First-principles data

DFT-r2SCAN gives CrFeB4 (P6/mmm) (remark: doubtful: it relaxed to a cell whose proportions differ from the given one's by over 8%) an electronic DOS in a window of about ±0.4 eV centered on the Fermi energy of 0.404 states/eV per atom, a spin polarization near EF of 8.40 % and a maximum site-projected spin moment of 2.902 μB.
DFT-r2SCAN gives RuPN (Pmn21) (Pm order) an electronic DOS in a window of about ±0.4 eV centered on the Fermi energy of 0.157 states/eV per atom and an energy difference ΔE with respect to the Pmn21 ordered configuration of 12.51 meV/atom.
optPBE-vdW gives Nb2CoIrNi8 (P-4m2) (uniaxial [100] strain of +1.6%, laterally clamped) an electronic DOS in a window of about ±0.4 eV centered on the Fermi energy of 1.068 states/eV per atom, a spin polarization near EF of -25.61 % and a maximum site-projected spin moment of 1.459 μB.
r2SCAN+D3(BJ) predicts that TaPtTe5 (Cmcm) (under biaxial strain of +3% in the (010) plane) has an electronic DOS in a window of about ±0.4 eV centered on the Fermi energy of 0.316 states/eV per atom, a strain energy of 22.46 meV/atom and an avg. in-plane stress (+ = tension) of 4.052 GPa.
DFT-r2SCAN gives Sc4SiGe3 (Cm) (Cm order) an electronic DOS in a window of about ±0.4 eV centered on the Fermi energy of 0.478 states/eV per atom.
DFT-r2SCAN gives Si8Ge3C3Sn2 (Pm) (at 4.5 GPa) an electronic DOS in a window of about ±0.4 eV centered on the Fermi energy of 0.099 states/eV per atom.
vdW-DF2 predicts that Pd5AuSb3 (P63/mcm) (P = 2.5 GPa) has an electronic DOS in a window of about ±0.4 eV centered on the Fermi energy of 0.450 states/eV per atom.
In experiments on Fe3Si (DO3 ordered, Fm-3m), the ordered moment is 1.35 μB (for Fe, polarized neutron diffraction). MS1 predicts that D03 Fe3Si (ferromagnetic order) has an electronic DOS in a window of about ±0.4 eV centered on the Fermi energy of 0.780 states/eV per atom, a spin polarization near EF of 60.30 % and a maximum site-projected spin moment of 2.489 μB.